Simulation summary

[HISS] monoclinic MoO4Zn in P21/c: calculated band gap = 6.51 eV [lab value: MoO4Zn (P2/c): optical gap 3.17 eV (at an unstated temperature, by optical absorption, on a powder of microcrystals)]
[PET-OMat-S (machine-learned potential)] trigonal CdMg2S4Zn in P3m1: elastic stiffness coefficient c44 = 18.28 GPa, VRH Poisson's ratio = 0.338, polycrystalline P-wave velocity = 5.146 km/s, isotropic aggregate VS = 2.546 km/s, θD from elastic constants = 298.6 K
[DFT (LDA)] monoclinic AgB2CuS2Se2 in C2 (remark: doubtful: it includes the strain energy of another functional's geometry): mixing energy relative to CuBSSe and AgBSSe in the I212121 structure = 25.79 meV/atom
[DFT-r2SCAN] trigonal Al2CdLaPt2 in P-3m1: theoretical density = 9.628 g/cc, nearest-neighbor distance averaged over all atoms = 2.716 angstrom, length of lattice vector a = 4.388 angstrom, unit-cell parameter c = 7.193 angstrom, average Cd-site bond length (12 nearest neighbors) = 2.885 angstrom
[DFT-PBEsol] inverse spinel Cd2O4Sn in Imma: formation enthalpy = -1.37 eV per atom
[AM05] orthorhombic Cu2GeSe3, -0.5% (001) biaxial strain: density of states N(E) averaged over approximately EF ± 0.2 eV = 0.144 states/eV per atom
[DFT-r2SCAN] tetragonal Ga2IrRu in P4/mmm: polycrystalline P-wave velocity = 5.435 km/s, isotropic aggregate VS = 2.910 km/s, θD from elastic constants = 405.0 K
[DFT-PBEsol] triclinic STe in P1, -2% (001) biaxial strain: cell volume per atom = 25.4 Å3/atom